When Ta2S4I [P3m1] is calculated with r²SCAN+rVV10, the volume is 22.0 Å³ per atom.
We ran GGA-PBE on PbSb2O6-type strontium metaantimonate [P-31m] and found that its volume is 15.1 Å³ per atom. Experimentally, it has a volume of 14.35 Å³/atom (294 K, diffraction).
We ran r²SCAN on Rb2Y9Se9 [I4/mmm] and found that its volume is 28.7 Å³ per atom.
We ran r²SCAN+U on potassium hexafluorovanadate(V) [R-3] and found that its volume is 13.9 Å³ per atom.